DFT results

## Ru3CoCu6Al2 (space group Cm, no. 8), +1.5% uniaxial strain along [010]
DFT-PBEsol results
cell volume per atom: 12 Å³/atom

## V3Fe4 (space group I4/mmm), -1% biaxial strain in the (001) plane
DFT-PBEsol results
remark: doubtful
net spin moment: 0.9 μ_B/atom

## HgMn3Se3Te (space group P3m1, no. 156), spins ferromagnetic
DFT-HSE06 results
net spin moment: 1.9 μ_B/atom

## Ca4Sb2S (space group I4/mmm)
DFT-HSE06 results
calculated bandgap: 1.5 eV

## Cs3H2F (space group I4/mmm, no. 139)
PBE0 results
calculated lowest direct bandgap: 4.379 eV
median optical transition energy: 12.63 eV

## PrPtPdAl (space group P63mc, no. 186)
PET-OMat-S (machine-learned potential) results
bulk modulus B_0: 98 GPa

## CrPt2Sn (space group Fm-3m)
vdW-DF-cx results
remark: not the ground state
DOS near E_F (about ±0.2 eV): 0.609 states/eV per atom
avg. Fermi velocity v_F: 5.271 10⁵ m/s
spin polarization near the Fermi level: 28.16 %
max. atomic spin moment m_s: 3.256 μB

## wakefieldite (yttrium orthovanadate), +1% biaxial strain in the (100) plane
DFT-HSE06 results
cell volume per atom: 13 Å³/atom
experimental value: unstrained YVO4 (I41/amd): volume 13.28 Å³/atom (diffraction)

## ScIn2S4 (space group R-3m, no. 166)
r2SCAN+D3(BJ) results
cell volume per atom: 24 Å³/atom

## MgRhCuZn (space group Pmmm, no. 47)
PBEsol+DMFT results
calculated bandgap: 0.0 eV

## Pb2SeBr2 (space group R-3m), -1.2% uniaxial strain along [1-100]
DFT-HSE06 results
calculated bandgap: 2.0 eV

## Hf4O4TeS3 (space group I4mm, no. 107)
DFT-r2SCAN results
hole conductivity effective mass (directional harmonic mean): 0.493 mₑ
median optical transition energy: 5.876 eV